Calculated properties

According to r2SCAN, SbInO3 (Cm) has a mean electron mass of 0.47 electron masses.
According to GFN1-xTB (tight binding), Cu8Ga (I4/mmm) has a lowest optical phonon at the zone centre (negative if imaginary) of 21.21 cm⁻¹.
According to r2SCAN, Mg$_3$Nb$_2$O$_8$ (C2/m) (-3% uniaxial strain along [100]) has an onset of strong absorption (10 per μm) of 5.257 eV, a reflectance at 589 nm of 11.43 %, a refractive index at 589 nm of 2.022, an extinction coefficient at 589 nm of 0.000, a refractive index at 193 nm of 2.365 and an extinction coefficient at 193 nm of 1.059.
According to r2SCAN, Tl$_3$SeO$_3$F$_3$ (R3m) (remark: doubtful: two programs disagree under PBEsol) has a median energy of the optical transitions of 6.690 eV.
According to MACE-MPA-0 (machine-learned potential), Mg$_3$Pt$_2$In$_2$ (R-3m) (on the lattice of Mg3Ni2In2) has a shear modulus (Hill average) of 26.71 GPa, a Young's modulus (Hill average) of 73.98 GPa, an elastic constant C11 of 194.4 GPa, an elastic constant C12 of 155.7 GPa, an elastic constant C13 of 46.29 GPa and an elastic constant C33 of 139.9 GPa.
At the HSE06 level, ScGe2GaTe5 (P3m1) shows a calculated band gap of 0.00 eV.
According to PBEsol, RhAu$_8$ (I4/mmm) (-3% uniaxial strain along [001]) has a volume of 16.6 Å³ per atom.
At the r2SCAN level, BaScIrO$_6$ (P312) shows a net moment of 0.22 μB per atom.
According to r²SCAN+rVV10, Sc4PtNi2Ge (R-3m) has an energy of formation of -0.78 eV per atom.
According to optB88-vdW, Pt$_3$Cd$_7$ (Im-3m) has a calculated band gap of 0.00 eV.
At the LDA level, Cs$_2$H$_2$Te (C2/c) (+1% biaxial strain in the (010) plane) shows a volume of 31.7 Å³ per atom.
According to r2SCAN, CoNi$_3$Se$_4$ (P-43m) (-1% biaxial strain in the (110) plane) has a volume of 18.4 Å³ per atom.
According to SevenNet-0 (machine-learned potential), monoclinic Sn4SSeTe2 (C2/m) has an energy of formation of -0.37 eV per atom.
At the r²SCAN+D3(BJ) level, N$_2$S$_3$O (Cc) (remark: doubtful) shows an energy of formation of 0.00 eV per atom.
According to PBEsol, Pt$_2$PdNi$_4$ (R3m) (spins ferromagnetic) has a calculated band gap of 0.00 eV.
At the HSE06+D3 level, C$_6$H$_6$S$_6$ (P2$_1$/c) (+0.8% uniaxial strain along [010]) shows a volume of 14.1 Å³ per atom. When unstrained C6H6S6 (P21/c) is measured, the volume is 14.51 Å³/atom (293 K, diffraction).
According to LDA, NpN (Fm-3m) has a bulk modulus of 223 GPa.
According to HISS, CoPt$_7$ (Fm-3m) (+2% biaxial strain in the (001) plane) (remark: doubtful) has a net moment of 0.69 μB per atom.
At the MACE-MPA-0 (machine-learned potential) level, Ti$_3$W$_3$Al$_2$C$_4$ (P3m1) (remark: without LO-TO splitting) shows a top optical phonon of 706 cm⁻¹.
At the PBEsol level, FeCo$_8$ (I4/mmm) shows a density of states within about 0.2 eV of the Fermi level of 1.053 states/eV per atom, a spin polarisation near the Fermi level of -69.30 % and a largest spin moment on one atom of 2.542 μB.
At the v2-sregTM level, Ta$_4$Re (I4/m) (at 5 GPa) shows a density of states within about 0.2 eV of the Fermi level of 0.782 states/eV per atom.
According to DD-r²SCANH, tetragonal UNa2F8 (I4/mmm) has a calculated band gap of 8.26 eV.
At the PBEsol+DMFT level, Zr$_2$CoAu$_3$ (P4mm) shows a largest lasting moment of a d shell in the paramagnet of 0.659 μB, a largest instantaneous moment of a d shell of 1.510 μB and a mass enhancement of the quasiparticles of 2.031.
According to MACE-MPA-0 (machine-learned potential), Mn$_4$P$_2$O$_9$ (Pnma) has a bulk modulus of 74 GPa.